Calculated properties

We ran r²SCAN on MgNiFeRuO6 (R3) and found that its maximum local moment m_max is 3.83 μ_B, its magnetisation μ_0M is 0.69 T and its energy change from FM to the most stable non-FM ordering is -146 meV per magnetic atom. When Ba2MoO4 (Pnma, orthorhombic) is calculated with r²SCAN, the maximum local moment m_max is 0.74 μ_B, the magnetisation μ_0M is 0.00 T and the energy change from FM to the most stable non-FM ordering is -14.4 meV per magnetic atom. When Mn2FeMoO6 (Pna21) is calculated with r²SCAN+U, the maximum local moment m_max is 4.04 μ_B, the magnetisation μ_0M is 0.10 T and the energy change from FM to the most stable non-FM ordering is -79.6 meV per magnetic atom. In the lab, Mn2FeMoO6 (R3) shows an ordered moment of 3.8 μB (for Mn, 10 K, powder neutron diffraction). When MnMo4W3 (Im-3m, cubic) is calculated with r²SCAN, the maximum local moment m_max is 3.25 μ_B, the magnetisation μ_0M is 0.23 T, the absolute DOS spin polarization at E_F is 3 % and the energy change from FM to the most stable non-FM ordering is 141 meV per magnetic atom. We ran r²SCAN on Al3FeRh2 (P-3m1, trigonal) and found that its maximum local moment m_max is 0.88 μ_B, its magnetisation μ_0M is 0.00 T, its absolute DOS spin polarization at E_F is 0.00 % and its energy change from FM to the most stable non-FM ordering is -33 meV per magnetic atom. We ran r²SCAN on O4PtSc (I4_1md, tetragonal) and found that its maximum local moment m_max is 0.30 μ_B, its magnetisation μ_0M is 0.17 T, its absolute DOS spin polarization at E_F is 97 % and its energy change from FM to the most stable non-FM ordering is 18.1 meV per magnetic atom. When Cr3Se2Te (Cmcm, orthorhombic) is calculated with r²SCAN+rVV10, the maximum local moment m_max is 3.72 μ_B, the magnetisation μ_0M is 1.14 T, the absolute DOS spin polarization at E_F is 100 % and the energy change from FM to the most stable non-FM ordering is 31 meV per magnetic atom. When CrIrNi2 (P4_2/mmc, tetragonal) is calculated with r²SCAN, the maximum local moment m_max is 2.50 μ_B, the magnetisation μ_0M is 0.34 T, the absolute DOS spin polarization at E_F is 64 % and the energy change from FM to the most stable non-FM ordering is 62 meV per magnetic atom. When CuLa2MnO6 (P-1, triclinic) is calculated with r²SCAN+U, the maximum local moment m_max is 2.67 μ_B, the magnetisation μ_0M is 0.00 T and the energy change from FM to the most stable non-FM ordering is -6 meV per magnetic atom. We ran r²SCAN on Li12AgTi5Si6O29 (Cm) (remark: the magnetic order is undecided) and found that its maximum local moment m_max is 0.43 μ_B, its magnetisation μ_0M is 0.02 T and its energy change from FM to the most stable non-FM ordering is -1 meV per magnetic atom. When CuGeLiMnO4 (I-4, tetragonal) is calculated with r²SCAN+U (remark: the magnetic order is undecided), the maximum local moment m_max is 4.06 μ_B, the magnetisation μ_0M is 0.00 T and the energy change from FM to the most stable non-FM ordering is -0.3 meV per magnetic atom. We ran r²SCAN on Ge2TaV (Cmcm, orthorhombic) and found that its maximum local moment m_max is 1.46 μ_B, its magnetisation μ_0M is 0.00 T, its absolute DOS spin polarization at E_F is 0.00 % and its energy change from FM to the most stable non-FM ordering is -42 meV per magnetic atom. We ran r²SCAN on perovskite lutetium manganite and found that its maximum local moment m_max is 3.23 μ_B, its magnetisation μ_0M is 0.00 T and its energy change from FM to the most stable non-FM ordering is -5 meV per magnetic atom. Measurements on LuMnO3 (Pnma) find an ordered moment of 3.37 μB (for Mn, 8 K, neutron powder diffraction). We ran r²SCAN on Mo2O5Zr (C2/m, monoclinic) (remark: the magnetic order is undecided) and found that its maximum local moment m_max is 0.42 μ_B, its magnetisation μ_0M is 0.07 T, its absolute DOS spin polarization at E_F is 61 % and its energy change from FM to the most stable non-FM ordering is -1 meV per magnetic atom. We ran r²SCAN+U on GaVF3 (Imma) and found that its maximum local moment m_max is 2.25 μ_B, its magnetisation μ_0M is 0.00 T and its energy change from FM to the most stable non-FM ordering is -21 meV per magnetic atom. When CrSbO4 (chromium antimonate) (P2_12_12, orthorhombic) is calculated with r²SCAN+U, the maximum local moment m_max is 2.39 μ_B, the magnetisation μ_0M is 0.00 T and the energy change from FM to the most stable non-FM ordering is -6.5 meV per magnetic atom.